| compound | symmetry | system | theory | remark | result | experiment |
|---|---|---|---|---|---|---|
| CoBrCl | - | sheet | MACE-MPA-0 (machine-learned potential) | - | lowest optical phonon at the zone centre (negative if imaginary) 68.48 cm⁻¹ | - |
| PbCdSSe | P3m1 | - | PBEsol | - | electron effective mass 0.22 electron masses | - |
| SrAsNO2 | I4/mcm | at the lattice parameters of SrSbNO2 | PBEsol | doubtful | density of states within about 0.4 eV of the Fermi level 0.419 states/eV per atom | - |
| GaSi3 | Fm-3m | - | PET-OMat-S (machine-learned potential) | - | formation energy 0.49 eV per atom | - |
| RuIr3Sn4 | R3 | - | PBEsol | - | density of states at the Fermi level 0.747 states/eV per atom | - |
| Al2InN3 | Cmc21 | biaxial ε_∥ = +3%, (001) plane | PBE | - | energy relative to the unstrained cell 23.24 meV/atom; mean in-plane stress, positive in tension 9.707 GPa | - |
| Sr3Hf2ZrO9 | P4/mmm | -3% biaxial strain in the (001) plane | r²SCAN | - | hole mass (harmonic mean over directions) 1.245 m_e; energy relative to the unstrained cell 36.26 meV/atom; mean in-plane stress, positive in tension -14.57 GPa | - |
| PbZnTe2 | P-4m2 | - | LDA | - | formation energy -0.08 eV per atom | - |
| NiAl3 | R-3m | +0.75% biaxial strain in the (0001) plane | PBEsol | - | strain normal to the (0001) plane -0.592 % | - |
| fluorite-type iridium oxide | - | - | PBE | doubtful: the cell is unstable against strain in DFT | elastic constant C11 475.7 GPa; elastic constant C12 185.8 GPa; elastic constant C44 -17.51 GPa | - |
| Cd4SSe2Te | Pm | +1% biaxial strain in the (001) plane | r²SCAN | - | lattice constant a 7.204 Å; lattice constant b 4.413 Å; lattice constant c 7.488 Å; density 5.352 g/cm³; mean distance to the nearest neighbour 2.632 Å; shortest distance from Se to its first shell of neighbours 2.633 Å | - |
| Ba | Im-3m | - | PBEsol | - | volume 58.6 Å³ per atom | volume = 62.50 Å³/atom (5 K, diffraction) |
| MgAg5Cd4 | P4/mmm | - | PBEsol | - | density of states within about 0.2 eV of the Fermi level 0.248 states/eV per atom | - |
| SrCd2As2 | P-3m1 | biaxial ε_∥ = +1.2%, (0001) plane | revPBE | - | calculated band gap 0.32 eV | - |
| hcp ruthenium | P63/mmc | biaxial ε_∥ = +0.75%, (10-10) plane | LDA | - | volume 13.1 Å³ per atom | unstrained Ru (P63/mmc): volume = 13.57 Å³/atom (diffraction) |
| TiSn3Se8 | P2/m | - | PBE+D3(BJ) | - | density of states within about 0.4 eV of the Fermi level 0.372 states/eV per atom | - |
| YFe3 | R-3m | +2% biaxial strain in the (0001) plane | PET-OMat-S (machine-learned potential) | - | volume 15.5 Å³ per atom | - |
| Ni2Cu3Al | Pm | biaxial ε_∥ = -1.2%, (001) plane | PBE | - | longest distance from Ni to its first shell of neighbours 2.633 Å; strain normal to the (001) plane 0.843 % | - |
| Pt4GeSi3 | Pm | +0.8% uniaxial deformation along [010] | WC | - | calculated band gap 0.00 eV | - |
| NbRe5 | Cmmm | - | PBEsol | - | density of states within about 0.2 eV of the Fermi level 0.915 states/eV per atom | - |
| MgCu2SnS4 | I-4 | - | optB88-vdW | - | electron effective mass 0.10 electron masses | - |
| rocksalt terbium arsenide | - | biaxial ε_∥ = -0.75%, (001) plane | SCAN | - | density of states at the Fermi level 0.068 states/eV per atom; spin polarisation near the Fermi level 74.24 %; largest spin moment on one atom 5.884 μB | unstrained TbAs (Fm-3m): ordered moment = 7.7 μB (powder, for Tb, neutron diffraction) |
| Sb4SeTe5 | P1 | - | HSE06@PBE | - | calculated smallest direct gap 0.342 eV | - |
| HfWTe8 | P422 | - | MACE-MPA-0 (machine-learned potential) | - | volume 30.1 Å³ per atom | - |
| wurtzite indium nitride | P63mc | [11-20]–[0001] shear strain: +1.5% | GFN1-xTB (tight binding) | - | lowest optical phonon at the zone centre (negative if imaginary) 67.72 cm⁻¹ | - |
| Bi2RuFeO6 | R3 | - | PBE+U | - | magnetic moment 0.58 μB per atom | - |
| MnFeCo2 | P2/m | - | MEAM (force field) | - | shear modulus (Hill average) 58.35 GPa; Young's modulus (Hill average) 158.9 GPa; Poisson's ratio (Hill average) 0.362; longitudinal speed of sound in a polycrystal 5.689 km/s; transverse speed of sound in a polycrystal 2.646 km/s; elastic Debye temperature 394.3 K | - |
| CSi3 | R3m | - | GFN1-xTB (tight binding) | doubtful: it relaxed to a cell whose proportions differ from the given one's by over 8%; without LO-TO splitting | highest zone-center phonon 636 cm⁻¹ | - |
| Ti2GeSi3 | P2/c | - | LDA | - | calculated band gap 0.00 eV | - |
| PbSi4CGe4 | R3m | - | LAK | doubtful: it includes the strain energy of another functional's geometry | formation energy 0.44 eV per atom | - |
| HfZrN2 | P4/mmm | - | RPBE+SOC | - | density of states within about 0.2 eV of the Fermi level 0.302 states/eV per atom; mean Fermi velocity 10.21 10⁵ m/s | - |
| ScGe2SbS5 | P3m1 | - | LDA | doubtful: it includes the strain energy of another functional's geometry | formation energy -0.77 eV per atom | - |